Calculated properties

| Compound | Space group | Theory | Mean atomic volume [Å³/atom] | experiment |
|---|---|---|---|---|
| LuCo5 | P6/mmm | r2SCAN | 13.4 | - |
| Y3Co8Sn4 | P63mc | r2SCAN | 17.1 | - |
| Zr3Ni3Sb4 | I-43d | r2SCAN+rVV10 | 18.6 | volume 18.60 Å³/atom (295 K, diffraction) |
| CsRbTe | Pnma | r2SCAN | 49.6 | - |